Computed values

Task: estimate the PBE+D3 result for monoclinic Cu2GeS3.
Answer: K_0 82 GPa

Task: estimate the HSE result for grossular (Ca3Al2Si3O12).
Answer: K_0 168 GPa
Measurements on Ca3Al2Si3O12 (Ia-3d) find a bulk modulus of 171.2 GPa (cubic garnet, ceramic, ultrasonic interferometry).

Q: What does HSE give for chalcopyrite CuGaTe2 [I-42d]?
A: The K_0 is 52 GPa.
When it is measured, the bulk modulus is 51.5 GPa (from speeds of sound).

Q: What does BEEF-vdW give for L12 ZrRh3?
A: The K_0 is 200 GPa.

Q: What does HSE06+D3 give for L12 NbRh3?
A: The K_0 is 319 GPa.

Task: estimate the LDA result for C54-TiSi2.
Answer: K_0 160 GPa
Experimentally, TiSi2 (Fddd) has a bulk modulus of 148.9 GPa (single crystal, Hill average of Nakamura's measured elastic constants).

Q: What does revTPSS give for CsMnBr3 [P6_3/mmc]?
A: The K_0 is 11 GPa.

Task: estimate the revPBE+D3 result for tetragonal CsPb2Br5 [I4/mcm].
Answer: K_0 15 GPa
In experiments on it, the bulk modulus is 11.5 GPa (tetragonal layered, high-pressure diffraction).

Task: estimate the SCAN result for Ti3GeC2 MAX phase.
Answer: K_0 191 GPa
When Ti3GeC2 (P63/mmc) is measured, the bulk modulus is 179 GPa (anvil cell compression).

Task: estimate the LDA result for B3 AlAs.
Answer: K_0 76 GPa
In experiments on it, the bulk modulus is 77 GPa (zincblende).

Q: What does r2SCAN, Reuss's bound, as under hydrostatic pressure give for 2H-SnS2?
A: The K_0 is 12 GPa.
In the lab, it shows a bulk modulus of 27.9 GPa.

Q: What does PBE0 give for Ni3Si [Pm-3m]?
A: The K_0 is 238 GPa.

Q: What does r²SCAN give for γ-CuBr?
A: The K_0 is 50 GPa.
In the lab, it shows a bulk modulus of 39 GPa (zincblende).

Task: estimate the r2SCAN+rVV10 result for CuCrO2 [R-3m].
Answer: K_0 177 GPa
In experiments on it, the bulk modulus is 156 GPa (delafossite, rhombohedral, powder, high-pressure XRD).

Q: What does r2SCAN+D3 give for Li2B4O7 [I4_1cd]?
A: The K_0 is 44 GPa.

Q: What does optB86b-vdW give for AlTi4N3 [P6_3/mmc]?
A: The K_0 is 206 GPa.
Experimentally, it has a bulk modulus of 185 GPa (sound velocities).

Task: estimate the revPBE+D3 result for HoMnO3 [P6_3cm].
Answer: K_0 158 GPa

Q: What does GGA-PBEsol give for hauerite (MnS2) [Pa-3]?
A: The K_0 is 163 GPa.
Experiment gives it a bulk modulus of 76 GPa (hauerite, static compression).

Task: estimate the r²SCAN result for rock-salt MgO.
Answer: K_0 170 GPa
Experiment gives MgO (Fm-3m) a bulk modulus of 163 GPa (periclase, adiabatic).

Task: estimate the AM05 result for α-Hf.
Answer: K_0 114 GPa
In the lab, it shows a bulk modulus of 109 GPa (hcp).

Q: What does RPA give for cubic spinel ZnGa2O4 (on the r2SCAN structure)?
A: The K_0 is 193 GPa.
In the lab, ZnGa2O4 (Fd-3m) shows a bulk modulus of 233 GPa (spinel).

Task: estimate the PBE+D3 result for face-centered cubic Ir.
Answer: K_0 376 GPa
When Ir (Fm-3m) is measured, the bulk modulus is 355 GPa (fcc).

Task: estimate the HSEsol result for B1 RbI.
Answer: K_0 11 GPa
As measured, it has a bulk modulus of 11.1 GPa.

Task: estimate the HSE result for hcp Y [P6_3/mmc].
Answer: K_0 42 GPa
Experiment gives it a bulk modulus of 41.2 GPa (298 K).